DFT results

| Formula | Space group | Case | Method | Remark | Result | experiment |
|---|---|---|---|---|---|---|
| CaC2-I | I4/mmm | - | B3LYP | - | calculated energy gap 3.35 eV | - |
| (112)-oriented Zr$_{2}$Au$_{3}$ surface | P4/nmm | - | r2SCAN+rVV10 | - | γ$_{surf}$ 1.85 J/m^2 | - |
| ordered CdSe$_{0.75}$S$_{0.25}$ | Pmn2$_{1}$ | Sn-on-Se substitution | r2SCAN+rVV10, against HSE06's band edges | - | donor ionization energy ΔE$_{D}$ from the conduction band edge 0.66 eV; acceptor level above the VBM 1.42 eV; deepest defect level measured from the nearest band edge 0.66 eV; defect emission peak energy 0.52 eV; classical carrier capture barrier ΔE$_{b}$ 0.12 eV | - |
| In2Mo3O12 | Pbcn | - | r2SCAN | - | heat of formation -2.04 eV/atom | - |
| Ca$_{3}$In$_{2}$Cl$_{8}$ | C2/m | - | r2SCAN+rVV10 | - | shear modulus μ 4 GPa; Young's modulus of elasticity 12 GPa | - |
| U2V2O11 | P21/c | (10-2) surface | r2SCAN | about 1.0 eV more on a face of like energy | semilocal electron affinity χ = E$_{vac}$ − E$_{C}$ 5.05 eV; ionisation energy I at the semilocal level 7.63 eV | - |
| NiGaGe | F$\bar{4}$3m | - | r2SCAN | - | net spin moment 0.00 μ_B/atom | - |
| GdRu$_{4}$Sn$_{4}$Sb$_{2}$ | I$\bar{4}$2m | pH: 7 | a Pourbaix diagram (r2SCAN, with tabulated energies of ions and oxides) | - | Pourbaix decomposition energy at pH 7 and 0 V 0.40 eV/atom; dissolved plus gaseous atom fraction on an O- and H-free basis (pH = 7, E = 0 V) 9 %; V(O-containing solid products)/V(parent) at pH 7, E = 0 V 0.6 | - |
| ScHfN$_{2}$ | C2/m | slab: large | r2SCAN | - | CO adsorption energy (r2SCAN) -0.772 eV | - |
| Zn$_{3}$BeTe$_{4}$ | I$\bar{4}$2m | - | r2SCAN with spin-orbit coupling | - | E$_{g}$ (r2SCAN+SOC) 2.04 eV | - |
| CdIn$_{4}$P$_{4}$Se | R3m | - | r2SCAN | - | shear modulus μ 30 GPa; Young's modulus of elasticity 77 GPa | - |
| Zr$_{2}$Sb | I4/mmm | - | r2SCAN | - | calculated density 7.42 g/cc; energy relative to competing phases -26 meV per atom; E$_{coh}$ 5.37 eV/atom; density of states at the Fermi level 0.63 per eV per atom | - |
| LaCu$_{7}$O$_{12}$ | Im$\bar{3}$ | - | HSE06 | - | calculated energy gap 1.81 eV | - |
| In31SnN32 | Pm-3m | - | r2SCAN | - | shear modulus μ 107 GPa; Young's modulus of elasticity 270 GPa | - |
| Ca3Fe2Re2O12 | P1 | - | r2SCAN+U | - | largest site-resolved magnetic moment 3.52 μ_B; saturation magnetization 0.00 T; energy of the lowest non-ferromagnetic order relative to the ferromagnetic state -6 meV per magnetic atom | - |
| Mo3N2 | R-3m | (10-17) surface | PBEsol | - | γ$_{surf}$ 2.86 J/m^2 | - |
| (114)-oriented NbPd$_{2}$Pt surface | I4/mmm | - | r2SCAN | - | γ$_{surf}$ 2.13 J/m^2 | - |
| Bi$_{4}$As$_{2}$Se$_{3}$ | P$\bar{3}$m1 | - | r2SCAN+rVV10 | - | area-averaged γ of the equilibrium crystal shape (ECS) 0.38 J/m^2; Wulff area ratio A$_{hkl}$/A$_{total}$ for the dominant form 44 %; particle flatness (Wulff model) 2.3; elongation of the equilibrium crystal habit 1; equilibrium crystal shape (ECS) sphericity Ψ 0.829; formation energy of a 5 nm nanoparticle -0.139 eV/atom | - |
| wollastonite (CaSiO$_{3}$) | P$\bar{1}$ | - | DD-r2SCANH | - | calculated energy gap 8.78 eV | - |
| (001)-oriented Zn$_{2}$HfO$_{4}$ surface | P4$_{1}$22 | - | r2SCAN | - | γ$_{surf}$ 1.21 J/m^2 | - |
| FeAl15Ge16O48 | P312 | - | r2SCAN | - | shear modulus μ 76 GPa; Young's modulus of elasticity 193 GPa | - |
| SrMn$_{3}$(PO$_{4}$)$_{3}$ | Imma | neutral Mn-site vacancy | r2SCAN+U | - | vacancy-induced change in total magnetic moment 5 μ_B | - |
| Ga4GeAs2S | I-42m | - | r2SCAN+rVV10 | - | heat of formation -0.40 eV/atom | - |
| chalcopyrite-type ZnSnP$_{2}$ | - | - | G0W0 with spin-orbit coupling | - | calculated energy gap 1.70 eV | band gap 1.45 eV (298 K) |
| Gd$_{4}$Ga$_{2}$O$_{9}$ | P2$_{1}$/c | pH: 7 | a Pourbaix diagram (r2SCAN, with tabulated energies of ions and oxides) | - | Pourbaix decomposition energy at pH 7 and 1.23 V 0.17 eV/atom; dissolved plus gaseous atom fraction on an O- and H-free basis (pH = 7, E = 1.23 V) 67 %; V(O-containing solid products)/V(parent) at pH 7, E = 1.23 V 0.2 | - |
| (103)-oriented CoNiAl$_{2}$ surface | P4/mmm | - | r2SCAN | - | γ$_{surf}$ 2.28 J/m^2 | - |
| CuInSiSe$_{4}$ | I$\bar{4}$ | - | r2SCAN+rVV10 | - | heat of formation -0.52 eV/atom | - |
| (10$\bar{1}$0)-oriented C14 Laves phase YRe$_{2}$ surface | - | - | r2SCAN | - | γ$_{surf}$ 2.14 J/m^2 | - |
| Y$_{2}$Co$_{3}$Al | R$\bar{3}$m | - | r2SCAN | - | largest site-resolved magnetic moment 1.72 μ_B; saturation magnetization 0.45 T; magnitude of the spin polarization at the Fermi level 19 %; energy of the lowest non-ferromagnetic order relative to the ferromagnetic state 9 meV per magnetic atom | - |
| BeP$_{2}$ | C2/c | - | DD-RSH-CAM | - | calculated energy gap 1.58 eV | - |
| MgCd2Te3 | Cc | - | G0W0 with spin-orbit coupling | - | calculated energy gap 2.27 eV | - |
| Sc$_{10}$Sn$_{3}$Sb$_{3}$ | P$\bar{6}$2m | - | r2SCAN+rVV10 | - | largest site-resolved magnetic moment 0.20 μ_B; saturation magnetization 0.00 T; magnitude of the spin polarization at the Fermi level 0.00 %; energy of the lowest non-ferromagnetic order relative to the ferromagnetic state -4 meV per magnetic atom | - |